Computed values

## rhombohedral In2AlGaO6 in #146
r2SCAN meta-GGA results
calculated VBM–CBM gap: 2.8 eV

## rhombohedral LaYAl2O6 in #155, +1.2% uniaxial strain along [11-20]
r²SCAN+D3(BJ) results
remark: doubtful: the cells may differ in a second way, such as a distortion that only some of them made, so their differences needn't come from the stated change
calculated VBM–CBM gap: 4.8 eV

## V2O5 in C2/c, on the lattice of Nb2O5
DFT (PBEsol) results
calculated VBM–CBM gap: 1.3 eV
expt.: unstrained V2O5 (Pmmn): band gap = 2.2 eV

## triclinic NaMnO2 in #2, -3.6% biaxial strain in the (001) plane
DFT-LDA results
calculated VBM–CBM gap: 1.2 eV

## orthorhombic PbCdSSe in #38
HSE06 hybrid DFT results
calculated VBM–CBM gap: 0.0 eV

## orthorhombic HfSi in #65
WC results
calculated VBM–CBM gap: 0.0 eV

## cubic PbTiO3, at 12 GPa
MS2 results
calculated VBM–CBM gap: 1.8 eV

## 2H-WSe2 in P63/mmc, +3% uniaxial strain along [11-20], other dimensions held
GFN1-xTB (tight binding) results
calculated VBM–CBM gap: 1.4 eV
expt.: unstrained WSe2 (P63/mmc): band gap = 1.2 eV (indirect)

## trigonal Bi2SbSe3 in #156
DFT-LDA results
calculated VBM–CBM gap: 0.0 eV

## hexagonal NbWSe4 in #187, -3.6% biaxial strain in the (0001) plane, other dimensions held
r2SCAN meta-GGA results
calculated VBM–CBM gap: 0.0 eV

## trigonal SrV2As2 in #164, on the lattice of SrMn2As2
LAK results
calculated VBM–CBM gap: 0.0 eV

## spinel CdAl2S4 in Fd-3m
B3LYP results
calculated VBM–CBM gap: 4.0 eV
expt.: CdAl2S4 (tetragonal, I-4): band gap = 4.2 eV (approximate)

## Mo6AlSn in Pm-3
DFT (PBE) results
calculated VBM–CBM gap: 0.0 eV

## hexagonal CaHBr in #194, on the lattice of CaHI
GW (G₀W₀@PBE) results
calculated VBM–CBM gap: 5.4 eV

## orthorhombic KAsO2 in #57, -1% biaxial strain in the (100) plane
DFT (PBEsol) results
calculated VBM–CBM gap: 3.6 eV

## LuZr in Cm, -0.8% uniaxial strain along [010]
DFT (PBEsol) results
calculated VBM–CBM gap: 0.0 eV

## orthorhombic Na2GeO3 in #36
AM05 results
calculated VBM–CBM gap: 3.2 eV

## rhombohedral MgZn5O6 in #146, +1% biaxial strain in the (0001) plane
DFT (PBE) results
calculated VBM–CBM gap: 1.1 eV

## zinc-blende BP in #216, +0.75% biaxial strain in the (001) plane
GW (G₀W₀@PBEsol) results
calculated VBM–CBM gap: 1.8 eV
expt.: unstrained BP (F-43m): band gap = 2.0 eV (298 K)

## monoclinic HfZrGe2O8 in #12, +1.5% uniaxial strain along [010]
HSE06@PBE results
calculated VBM–CBM gap: 3.1 eV

## tetragonal HfZrO4 in #115, +2% uniaxial strain along [110]
DFT (PBEsol) results
calculated VBM–CBM gap: 4.0 eV

## trigonal HgZn3S4 in #156, -1.5% biaxial strain in the (0001) plane
DFT (PBEsol) results
calculated VBM–CBM gap: 0.6 eV

## YScIn2N4 in R-3m, -4.5% uniaxial strain along [11-20], other dimensions held
PBEsol0 results
calculated VBM–CBM gap: 3.3 eV

## Zr2Ti2Si3Ge in Pm, +1.5% shear strain between [100] and [001]
DFT (PBEsol) results
calculated VBM–CBM gap: 0.0 eV

## tetragonal LiBiO2 in #99
HSE06@PBE results
remark: doubtful: the step to a band edge, which was taken from another method's bands, may not hold here
calculated VBM–CBM gap: 2.0 eV

## trigonal NbWSSe3 in #156, +2% biaxial strain in the (0001) plane, other dimensions held
vdW-DF results
calculated VBM–CBM gap: 0.0 eV

## α-MoSi2, +1.6% uniaxial strain along [110], other dimensions held
DFT (PBEsol) results
calculated VBM–CBM gap: 0.0 eV

## TiO2(B)
B3LYP results
calculated VBM–CBM gap: 4.5 eV
expt.: band gap = 3.0 eV (TiO2 (B), n-type)

## cubic Ni4InBi in #216
DFT (PBEsol) results
calculated VBM–CBM gap: 0.0 eV

## rock-salt KF
PBE+SOC results
calculated VBM–CBM gap: 6.2 eV
expt.: band gap = 10.8 eV

## orthorhombic Ba3HfZr2O9 in #65, +3% biaxial strain in the (001) plane
DFT (PBE) results
calculated VBM–CBM gap: 3.1 eV

## trigonal AlBN2 in #156, +3% biaxial strain in the (0001) plane
HSE06@PBE results
calculated VBM–CBM gap: 5.1 eV